Calculated properties

Experiment gives PON (alloy, I-42d) a formation enthalpy of -371.7 kJ/mol (298 K, high-temperature solution calorimetry in sodium molybdate melt). cristobalite-type phosphoryl nitride [I2_12_12_1] was studied in HSE06, where its formation energy equals -1.22 eV/atom.

MnTiH4 [P4/mmm] was studied in r2SCAN, where its formation energy equals -0.29 eV/atom.

Within r2SCAN+rVV10, Au3Cs2 [Immm] is found to have a formation energy of -0.27 eV/atom.

When BeCl2 (α) is measured, the formation enthalpy is -490 kJ/mol (single crystal, 298 K). beryllium dichloride [P4_2/nmc] was studied in r2SCAN+rVV10, where its formation energy equals -1.68 eV/atom.